Calculated properties

| Crystal | Symmetry | Case | Theory | Remark | Maximum zone-center phonon frequency (no LO-TO splitting) [cm^-1] | measured |
|---|---|---|---|---|---|---|
| Sr2Ti2Sb2OF2 | I4/mmm | biaxially strained by +1.5% in the (001) plane | r²SCAN | without LO-TO splitting | 411 | - |
| HgCu5 | P-62m | - | HISS | without LO-TO splitting | 204 | - |
| Ca2MgO2I2 | C2/m | - | PBEsol | without LO-TO splitting | 617 | - |
| tetragonal zirconia | - | - | PBEsol | without LO-TO splitting | 641 | highest zone-centre phonon = 648 cm⁻¹ (tetragonal, powder, Raman spectroscopy) |
| Zr2ZnAl | Pmmm | - | LDA | without LO-TO splitting | 300 | - |
| C3H5N3O4 | Cc | - | PET-MAD-S 1.6+D3(BJ) (machine-learned potential) | without LO-TO splitting | 3323 | highest zone-centre phonon = 3142 cm⁻¹ (infrared) |
| CClN | Pmmn | at 1.5 GPa | HSE06+D3 | without LO-TO splitting | 2358 | CClN (Pmmn) at ambient pressure: highest zone-centre phonon = 2210 cm⁻¹ (polycrystal, 78 K, Raman) |
| Ti4Mn | I4/m | - | PET-OMat-S (machine-learned potential) | without LO-TO splitting | 289 | - |
| La4SbP2Se | P2/m | - | PBEsol | without LO-TO splitting | 249 | - |
| AgSbS16F6 | C2/c | under 1 GPa | PET-OMAD-S+D3(BJ) (machine-learned potential) | without LO-TO splitting | 622 | - |
| Ba2Cu4Zn3Ga | P-4m2 | - | SevenNet-0 (machine-learned potential) | without LO-TO splitting | 137 | - |
| Mg14Si5O24 | Pbam | biaxially strained by -1% in the (001) plane | PBEsol | without LO-TO splitting | 1034 | - |
| MoCoSi | F-43m | - | PBEsol | without LO-TO splitting | 330 | - |
| Nb3Cr3C2N4 | P3m1 | - | MACE-MPA-0 (machine-learned potential) | without LO-TO splitting | 579 | - |
| Ca5Mn5O13 | P4/m | - | PET-OMat-S (machine-learned potential) | not the ground state; without LO-TO splitting | 623 | - |
| Pb2HgS2I2 | C2/m | - | LDA | without LO-TO splitting | 355 | - |
| HgCdSTe | R3m | biaxially strained by -1% in the (0001) plane | SG4 | without LO-TO splitting | 259 | - |
| Pt8Cu | I4/mmm | - | PET-OMat-S (machine-learned potential) | without LO-TO splitting | 176 | - |
| Pt7Ag | Fm-3m | - | EAM (force field) | without LO-TO splitting | 197 | - |
| Hg2Cu2S3Te | Cm | - | PET-OMAD-S (machine-learned potential) | without LO-TO splitting | 317 | - |
| CaLaAuZn | F-43m | - | PET-OMAD-S (machine-learned potential) | without LO-TO splitting | 170 | - |
| Cu2InBi2 | P21/m | - | PET-OMat-S (machine-learned potential) | without LO-TO splitting | 164 | - |
| MgGeO3 (magnesium metagermanate) | P4mm | - | MACE-MPA-0+D3(BJ) (machine-learned potential) | without LO-TO splitting | 729 | MgGeO3 (R-3): highest zone-centre phonon = 719 cm⁻¹ (powder, 293 K, Raman spectroscopy) |
| Ga4AlAs5 | I-4 | +0.5% biaxial strain in the (001) plane | PBEsol | without LO-TO splitting | 343 | - |
| InAlPBi | P3m1 | - | PET-OMat-S (machine-learned potential) | without LO-TO splitting | 334 | - |
| SrMnHgGa2 | P4/mmm | - | SevenNet-0 (machine-learned potential) | without LO-TO splitting | 250 | - |
| C2H3P | Cmc21 | under 4.5 GPa | vdW-DF3-opt2 | without LO-TO splitting | 2923 | - |
| LuGaO3 | Imma | - | PBEsol | without LO-TO splitting | 698 | - |
| LiF2H | R-3m | biaxially strained by +1.5% in the (11-20) plane | PBEsol | without LO-TO splitting | 1841 | - |
| LaGa2 | P6/mmm | under uniaxial strain of +2% in the [1-100] direction | HSE06 | without LO-TO splitting | 245 | - |
| Pb2HFBr2 | P-4m2 | - | PBEsol | doubtful: it relaxed to a cell whose proportions differ from the given one's by over 8%; without LO-TO splitting | 690 | - |
| Nb5W4Cr | P4/mmm | - | SevenNet-l3i5 (machine-learned potential) | without LO-TO splitting | 240 | - |